NbSn2 (Fddd) by DFT (r2SCAN) -> near-Fermi-level density of states (DOS, window half-width ≈ 0.4 eV) 0.469 states/eV per atom
MoSeTe (Pm) by rev-vdW-DF2 -> mean atomic volume 23 Å³/atom
Hf2CN (R-3m), at the lattice parameters of Ti2CN by DFT-PBEsol -> near-Fermi-level density of states (DOS, window half-width ≈ 0.2 eV) 0.198 states/eV per atom
In4AlP5 (Imm2), at 6 GPa by HSE06@PBE -> computed band gap 2.0 eV; vs lab value: Al0.2In0.8P (P63mc): band gap = 1.8 eV (nanostructure, 300 K, broad cathodoluminescence peak assigned to the shell)
Ba2BiTaO6 (P4/mmm) by DFT (r2SCAN) -> mean atomic volume 16 Å³/atom
InLi3Se2 (Cmme) by SevenNet-l3i5 (machine-learned potential) -> mean atomic volume 30 Å³/atom
GeSe, sheet by DFT-PBEsol -> mean distance to the closest neighbouring atom 2.503 Å, thickness between the outermost atoms 2.641 Å, a-axis length 3.945 Å, cell length b 4.065 Å, average distance from the Ge site to its 5 nearest neighbors 2.774 Å
3R-copper aluminum oxide by SCAN -> mean atomic volume 10 Å³/atom; vs lab value: volume = 10.04 Å³/atom (diffraction)
K2Y2S3O (Pm) by DFT (r2SCAN) -> a-axis length 6.746 Å, cell length b 3.885 Å, lattice parameter c 7.671 Å, volumetric mass density 3.189 g/cm³, mean distance to the closest neighbouring atom 2.649 Å, conventional-cell β 107.5 °
Tl2Ti3MnO9 (C2/m) by DFT (r2SCAN) -> maximum local spin moment 2.860 Bohr magnetons
Pt (Fm-3m) by SevenNet-l3i5 (machine-learned potential) -> G_Hill 56.76 GPa, Hill Young's modulus EH 158.2 GPa, single-crystal elastic constant C11 295.2 GPa, single-crystal elastic constant C12 224.1 GPa, single-crystal elastic constant C44 77.67 GPa, Poisson's ratio (Hill) 0.394; vs lab value: shear modulus = 60.9 GPa (fcc, 298 K, annealed), Young's modulus = 169 GPa (fcc, 293 K, dynamic), C11 = 347 GPa (cubic, single crystal, 298 K), C12 = 250.7 GPa (cubic, single crystal), C44 = 77 GPa (extrapolated to 0 K), Poisson's ratio = 0.39 (fcc, 293 K)
calcite lutetium borate (R-3c), under biaxial strain of -1% in the (0001) plane by r2SCAN+D3(BJ) -> directionally averaged hole effective mass (harmonic mean) 1.318 m_0